Volume: theory against experiment

HoMg (Pm-3m): calculated: PBE 26.9 Å³/atom; r2SCAN 26.92 Å³/atom | experiment: 26.54 Å³/atom (diffraction); 26.47 Å³/atom (diffraction); 26.79 Å³/atom (diffraction)
C20H20AsF6O4S12 (P-1): calculated: r2SCAN+rVV10 11.65 Å³/atom; rVV10 11.84 Å³/atom | experiment: 12.47 Å³/atom (293 K, diffraction)
N2O4 (P21/c): calculated: r2SCAN+D3(BJ) 12.23 Å³/atom; rev-vdW-DF2 12.79 Å³/atom; r2SCAN+rVV10 12.19 Å³/atom | experiment: 13.54 Å³/atom (228 K, diffraction)
Mo2SbS2 (P21/m): calculated: MACE-MPA-0 (machine-learned potential) 19.25 Å³/atom; r2SCAN 19.2 Å³/atom; CHGNet 0.3.0 (machine-learned potential) 19.25 Å³/atom; PBE 19.32 Å³/atom; PBEsol 18.43 Å³/atom | experiment: 18.68 Å³/atom (diffraction)